Calculated properties

Q: What does MS1 give for manganese diboride (space group P6/mmm)?
A: The DOS within ~0.4 eV of EF is 0.160 states/eV per atom and the highest spin moment of any atom is 2.687 Bohr magnetons.
In experiments on it, the ordered moment is 2.6 μB (powder, for Mn, neutron diffraction).

Q: What does r2SCAN+SOC give for an oxygen-for-nitrogen substitution (ON) (next to 3 Ca and 3 Nb) in Ca4HfNb3N8 (space group R-3m) (with 12.5% oxygen)?
A: The DOS within ~0.4 eV of EF is 0.322 states/eV per atom.

Task: estimate the PBEsol result for Hf substituting for Zr (next to 1 B and 5 N) in Zr5BN4 (space group I4/m) (1 in 15).
Answer: DOS within ~0.4 eV of EF 0.278 states/eV per atom

Q: What does r2SCAN+SOC give for a cadmium-for-gold substitution (CdAu) (site 2 of 2) in TaAu4 (space group C2/m) (sublattice concentration 1/24)?
A: The DOS within ~0.4 eV of EF is 0.593 states/eV per atom.